DFT results

With DD-RSH-CAM, we obtain for tetracalcium trialuminate (Ca<sub>4</sub>Al<sub>6</sub>O<sub>13</sub>) (I-43m) a calculated E<sub>g</sub> (DD-RSH-CAM) of 8.01 eV. Calculations on Cd<sub>2</sub>BeTe<sub>3</sub> (Cmc2<sub>1</sub>) with r2SCAN+rVV10 yield a formation energy of -0.48 eV/atom. Calculations on Hg<sub>4</sub>SiSe<sub>6</sub> (Cc) with HSE06 yield a calculated direct band gap of 0.75 eV and a calculated band gap including spin-orbit coupling of 0.66 eV. Calculations on hafnium tritelluride (HfTe<sub>3</sub>) (P2<sub>1</sub>/m) with r2SCAN+D4 yield an incompressibility of 30 GPa. In experiments on it, the bulk modulus is 45.3 GPa (295 K, high-pressure synchrotron powder diffraction).